Formula	Symmetry	System	observed	Functional	Remark	Result
orthorhombic PZT 50/50 (Pb₂ZrTiO₆)	Pmm2	-	-	r²SCAN	doubtful	mean electron mass 1.16 electron masses
trigonal Al₅InN₃P₃	P3m1	-	-	RPBE+D3	-	computed band gap 0.00 eV
orthorhombic WTi₂Ge₆	C222	(001) in-plane biaxial strain of -3%	-	MACE-MPA-0 (machine-learned potential)	-	energy relative to the unstrained cell 26.03 meV/atom; mean in-plane stress, positive in tension -9.618 GPa
hexagonal NbWS₂Se₂	P6̄m2	-	-	GFN1-xTB (tight binding)	-	density of states within about 0.2 eV of the Fermi level 0.822 states/eV per atom; elastic constant C11 48.80 GPa; elastic constant C12 90.39 GPa; elastic constant C13 21.67 GPa; elastic constant C33 85.92 GPa; elastic constant C44 7.79 GPa
trigonal Ga₃PSb₂	P3m1	under 3 GPa	-	PBEsol0	doubtful: the step to a band edge, which was taken from another method's bands, may not hold here	computed smallest direct gap 0.273 eV
SrCa2F6	P-3m1	-	-	revPBE+D3(BJ)	-	mean electron mass 0.54 electron masses
β-gallium selenide	-	(0001) in-plane biaxial strain of +1.6%	-	PET-OMat-S+D3(BJ) (machine-learned potential)	-	energy relative to the unstrained cell 4.229 meV/atom; mean in-plane stress, positive in tension 1.670 GPa
layered α-lithium aluminum oxide	-	(0001) in-plane biaxial strain of -1%	-	WC	-	lowest optical phonon at the zone centre (negative if imaginary) 273.7 cm⁻¹
Ge3Si7	R3m	-	-	PET-OMat-S (machine-learned potential)	-	lowest optical phonon at the zone centre (negative if imaginary) 62.38 cm⁻¹
rhombohedral Ti₄MgO₈	R3̄m	(0001) in-plane biaxial strain of +1%	-	MACE-MPA-0 (machine-learned potential)	-	volume 11.8 Å³ per atom
monoclinic Ti₂ZrN₃	C2/c	-	-	LDA	-	volume 10.0 Å³ per atom
Na4AgAlSn2	C2/m	-	-	PBEsol	-	shortest distance from Ag to its first shell of neighbours 2.762 Å; longest distance from Ag to its first shell of neighbours 2.777 Å
monoclinic Ti₃W₄ZrSi₈	Pm	-0.75% uniaxial strain parallel to [100]	-	PBE	-	volume 14.9 Å³ per atom
tetragonal ordered Co₃Ge₀.₅Si₀.₅	P4/mmm	-	-	RPBE	doubtful: it includes the strain energy of another functional's geometry	energy of formation -0.11 eV per atom
orthorhombic Sn₂Au₂CuMn₃	Amm2	-	-	PBE	-	computed band gap 0.00 eV
orthorhombic V₂LiO₄	Imma	-	V2LiO4 (Fd-3m): volume 10.00 Å³/atom (295 K, diffraction)	PBE+U	-	volume 10.5 Å³ per atom
trigonal InAl₂N₃	P3̄m1	(0001) in-plane biaxial strain of -1%	-	PBEsol+D3	-	computed smallest direct gap 2.716 eV
rhombohedral Ag₆SiCrO₈	R3	-	-	PET-OMat-S (machine-learned potential)	without LO-TO splitting	top optical phonon 880 cm⁻¹
monoclinic SnGeSi₁₀	Cm	-	-	MACE-MPA-0 (machine-learned potential)	-	volume 21.8 Å³ per atom
dhcp aluminum	-	-	-	SCAN	-	density of states within about 0.2 eV of the Fermi level 0.387 states/eV per atom; mean Fermi velocity 13.40 10⁵ m/s
Nowotny–Juza lithium zinc phosphide	-	(001) in-plane biaxial strain of +1%	-	PET-OMAD-S (machine-learned potential)	-	energy relative to the unstrained cell 1.316 meV/atom; mean in-plane stress, positive in tension 1.377 GPa
Na2O	Pn-3m	-	-	LDA	-	elastic constant C11 29.99 GPa; elastic constant C12 36.76 GPa; elastic constant C44 14.52 GPa
rhombohedral Co₄MgO₅	R3m	-	-	rigid-ion Morse (force field)	without LO-TO splitting	top optical phonon 666 cm⁻¹
tetragonal RuHfSr₂O₆	I4/m	(100) in-plane biaxial strain of +1%	-	PBE	-	volume 13.3 Å³ per atom
orthorhombic V₂Ti₂Si₃Ge	Pmm2	+3% uniaxial strain parallel to [001]	-	rSCAN	-	density of states within about 0.2 eV of the Fermi level 0.616 states/eV per atom
Li2PbMoSe4	Pmm2	at 2 GPa	-	PBEsol	-	density of states within about 0.2 eV of the Fermi level 0.352 states/eV per atom; spin polarisation near the Fermi level 23.72 %; largest spin moment on one atom 1.077 μB
cubic TiAgCs₂F₆	Fm3̄m	-	-	PBEsol	-	energy of formation -2.68 eV per atom
orthorhombic Mg₃Cd₃S₅Se	Pmm2	-	-	PBEsol	doubtful	hole mass (harmonic mean over directions) 0.897 m_e
cubic TiZrBa₂O₆	Fm3̄m	-	TiZrBa2O6 (alloy, Pm-3m): band gap 3.3 eV (diffuse reflectance)	WC	-	computed band gap 2.44 eV
BaSr2Ti3O9	P-3m1	-	-	r²SCAN	without LO-TO splitting	top optical phonon 801 cm⁻¹
monoclinic ScBSb₂	Cm	-	-	LDA	doubtful: it includes the strain energy of another functional's geometry	energy of formation -0.20 eV per atom
trigonal ScAuSe₂	P3m1	-	-	PET-MAD-S 1.6 (machine-learned potential)	-	lowest optical phonon at the zone centre (negative if imaginary) 71.85 cm⁻¹